DFT results

[PET-OMat-S (machine-learned potential)] Ta3CN2 (space group P-6m2): formation enthalpy = -0.9 eV per atom
[DFT (PBE)] AlInB2Sb4 (space group P-4m2), m/n superlattice, m = 2, n = 2: formation enthalpy = 0.3 eV per atom
[DFT (PBEsol)] NaAsSe2 (space group Cm): formation enthalpy = -0.5 eV per atom
[MACE-MPA-0 (machine-learned potential)] NaAgO (space group P4/mmm), m/n superlattice, m = 2, n = 2: formation enthalpy = -0.7 eV per atom
[r2SCAN meta-GGA] Pd2PbGe (space group Pmn21): formation enthalpy = -0.4 eV per atom
[DFT (PBE)] Zr2CN (space group P4/nmm) (remark: doubtful: it includes the strain energy of another functional's geometry): formation enthalpy = -1.4 eV per atom
[r2SCAN meta-GGA] cubic perovskite CsCdBr3 (space group Pm-3m): formation enthalpy = -1.6 eV per atom [experiment: CsCdBr3 (P63/mmc): formation enthalpy = -743 kJ/mol, or -1.54 eV/atom (powder, 298.1 K, solution calorimetry)]
[DFT (PBEsol)] lanthanum yttriate (space group P3m1) (remark: doubtful: it includes the strain energy of another functional's geometry): formation enthalpy = -3.6 eV per atom